Compound  Symmetry  Case  Theory  Remark  Work function [eV]  measured
FeSe  P4/nmm  sheet, 1 layer  LDA  doubtful  4.58  FeSe (P4/nmm): work function 5.05 eV (on the (001) face, by laser photoemission, on a cleaved crystal)
ZrPtSi2  Pmn21  (100) surface, 4.1 Å film  WC  -  4.32  -
WC-type zirconium monosulfide  -  (11-20) face, t_film = 5.2 Å  PBE  -  3.60  -
Hf2S3Te3  Pm  two-dimensional crystal, layer number N = 1  PBE+D3(BJ)  doubtful  4.71  -
CuAl7  Pmmm  (110) surface, 11.4 Å film  PBEsol  -  4.14  -
NbS8Sn3  -  two-dimensional crystal  r2SCAN  -  5.91  -
orthorhombic iron tetraboride  -  (010) face, t_film = 7.9 Å  LDA  -  6.00  -
Ni3Sn  Pmmn  (100) face, t_film = 10.5 Å  LDA  -  5.06  -
CSi3  P3m1  (11-20) face, t_film = 5.1 Å  PBE  -  5.15  -
hexagonal copper(II) sulfide  -  (0001) face, t_film = 13.7 Å  r2SCAN  -  3.74  -
bismuth (Bi)  -  (11-20)-oriented slab, ca. 12 Å thick, outermost bismuth exchanged for tin  PBE  -  3.97  -
bcc indium  -  (111) face, t_film = 9.7 Å  PBEsol  -  4.02  In (I4/mmm): work function 4 eV
PtPdSi2  Pmc21  (010) surface, 18.0 Å film  r2SCAN+SOC  -  4.83  -
BiSb3Te6  -  neutral Sb_{Te} defect (site 4 of 6) in a sheet, 20-atom simulation cell  PBEsol  -  4.92  -
CoNi2Si6  Immm  (001) surface, 22.6 Å film  AM05  -  4.77  -
AgCuTi4  P4/mmm  (110) face, t_film = 4.1 Å  r2SCAN+rVV10  -  4.00  -
N3TiZr2  P-3m1  (10-10) face, t_film = 8.2 Å  PBE  -  3.69  -
MgO2Pb  P4/nmm  (100) face, t_film = 4.8 Å  PBEsol+D3(BJ)  -  4.05  -
Ga4Ru3  C2/m  (001) face, t_film = 9.6 Å  PBE  -  4.25  -
Si2CGe  P3m1  (11-20) surface, 3.4 Å film  PBEsol  -  4.55  -
Co4Fe  C2/m  (100) face, t_film = 3.6 Å  PBE  -  4.22  -
face-centered cubic iridium  -  (001) face, t_film = 17.3 Å  LDA  -  5.64  work function 5.86 eV ((001) face, photoemission in a two-photon photoemission setup)
CoPd  R-3m  (10-10) face, t_film = 6.2 Å  PBE  -  4.80  -
γ-MoC  P-6m2  (11-20) surface, 5.8 Å film  PBE  -  4.25  MoC (phase not stated): work function 3.8 eV
SrSnP  P4/nmm  (100) surface, 8.6 Å film  r2SCAN  -  3.39  -
WTe2  -  In substituting for W in a sheet, 14.3% In  LDA  -  4.94  -
ditantalum silicide (Ta2Si)  -  (101)-oriented slab, ca. 10 Å thick, outermost silicon exchanged for zirconium  r2SCAN  -  3.67  -
FeNi3  I4/mmm  (100) face, t_film = 7.1 Å  PBE  -  4.67  -
molybdenum diselenide (MoSe2)  -  P_{Se} defect in a sheet, 1 of 24 replaced  PBEsol  doubtful  5.42  -
delta-dinickel silicide  -  (010) face, t_film = 3.7 Å  PBEsol  -  4.90  Ni2Si (Pnma): work function 4.9 eV
VIrO4  Cmmm  (100) surface, 9.4 Å film  RPBE  -  5.65  -
RhRu2  C2/m  (001) face, t_film = 18.4 Å  r2SCAN  -  4.92  -